With GFN1-xTB (tight binding), we obtain for Ge7C (P-43m, no. 215) a volume of 21 Å³ per atom.
Calculations on GeSc2Te4 (R-3m, no. 166) with LDA yield a shear modulus (Hill average) of 22.97 GPa, a Young's modulus (Hill average) of 57.27 GPa, an elastic constant C11 of 83.90 GPa, an elastic constant C12 of 21.40 GPa and an elastic constant C13 of 19.37 GPa.
With PBEsol, we obtain for MnFe2CoNi8 (Pmm2, no. 25) ((010) in-plane biaxial strain of -0.8%) a magnetic moment of 1.3 μB per atom.
With PBEsol, we obtain for Ba2TiSnO6 (Fm-3m) (-0.8% biaxial strain in the (001) plane) a static dielectric constant of 30.
Calculations on AuIn2 (Fm-3m) with MACE-MPA-0 (machine-learned potential) yield a volume of 25 Å³ per atom. In experiments on AuIn2 (Fm-3m), the volume is 22.91 Å³/atom (diffraction).
With HSE06, we obtain for double perovskite MgLa2TiO6 (+3% [100] uniaxial strain) a theoretical smallest direct gap of 4.683 eV.
Calculations on IrCo2PdSi4 (Pm, no. 6) with PBEsol yield a density of states within about 0.2 eV of the Fermi level of 0.280 states/eV per atom.
Calculations on Ga6Al2TeSe7 (P3m1, no. 156) with SevenNet-l3i5+D3(BJ) (machine-learned potential) yield a formation energy of -0.5 eV per atom.
Calculations on TiMo2 (P-3m1, no. 164) with MACE-MPA-0 (machine-learned potential) (remark: without LO-TO splitting) yield a highest zone-center phonon of 235 cm⁻¹.
With PBEsol, we obtain for In4TeSe2S (Fmm2) a formation energy of -0.4 eV per atom.
Calculations on B2NP (P3m1, no. 156) with PBEsol yield an electron effective mass of 0.41 electron masses.
With SevenNet-l3i5 (machine-learned potential), we obtain for TiNbC2 (P4/mmm, no. 123) ((001) in-plane biaxial strain of +1.5%) a volume of 11 Å³ per atom.
With r2SCAN, we obtain for VOSe (Cmmm, no. 65) a theoretical band gap of 0.0 eV.
Calculations on VSe2 (P-3m1, no. 164) with PBE+D3(BJ) (remark: not the ground state) yield a density of states within about 0.2 eV of the Fermi level of 0.630 states/eV per atom, a mean Fermi velocity of 3.393 10⁵ m/s, a spin polarisation near the Fermi level of -0.61 %, a shear modulus (Hill average) of 34.96 GPa, a Young's modulus (Hill average) of 81.29 GPa and an elastic constant C11 of 132.7 GPa.
With PBEsol, we obtain for SbTe4 (P4/mcc, no. 124) ((001) in-plane biaxial strain of +2.4%) a volume of 32 Å³ per atom.
With revPBE, we obtain for Co3Fe (Pm-3m, no. 221) a density of states within about 0.2 eV of the Fermi level of 1.010 states/eV per atom, a mean Fermi velocity of 3.206 10⁵ m/s, a spin polarisation near the Fermi level of -70.45 % and a largest spin moment on one atom of 2.630 μB.
With LDA, we obtain for hcp Co a density of states within about 0.2 eV of the Fermi level of 0.888 states/eV per atom, a spin polarisation near the Fermi level of -56.43 % and a largest spin moment on one atom of 1.592 μB. Experiment gives Co (P63/mmc) an ordered moment of 1.72 μB (for Co, 0 K, neutron diffraction).
With r2SCAN, we obtain for Co3PdFe3 (R3, no. 146) a theoretical band gap of 0.0 eV.
With PBEsol, we obtain for CoMnNi (P3m1, no. 156) (cell parameters taken from CoPtNi) (remark: doubtful) a density of states within about 0.2 eV of the Fermi level of 1.544 states/eV per atom, a spin polarisation near the Fermi level of -50.71 % and a largest spin moment on one atom of 2.911 μB.
With Buckingham (force field), we obtain for anatase TiO2 (I41/amd, no. 141) (at p = 3 GPa) a volume of 11 Å³ per atom. In experiments on TiO2 (I41/amd) at ambient pressure, the volume is 11.17 Å³/atom (diffraction).
Calculations on Sr2NiCoO6 (P4/mmm, no. 123) ((100) in-plane biaxial strain of -1.2%) with PBEsol yield a density of states within about 0.2 eV of the Fermi level of 0.825 states/eV per atom, a spin polarisation near the Fermi level of -76.73 %, a largest spin moment on one atom of 1.815 μB, an energy relative to the unstrained cell of 3.180 meV/atom and a mean in-plane stress, positive in tension of -3.660 GPa.
With PET-OMat-S (machine-learned potential), we obtain for orthorhombic La2TiO5 (-2% [100] uniaxial strain) a volume of 16 Å³ per atom. When unstrained La2TiO5 (Pnma) is measured, the volume is 15.46 Å³/atom (293 K, diffraction).
With PBE, we obtain for K2SeBr6 (Fm-3m, no. 225) (remark: doubtful) a hole mass (harmonic mean over directions) of 1.167 m_e.
With PBE, we obtain for FeBiAsS (P4/nmm) a lattice constant a of 4.516 Å, a lattice constant c of 8.409 Å, a density of 7.201 g/cm³ and a mean distance to the nearest neighbour of 2.593 Å.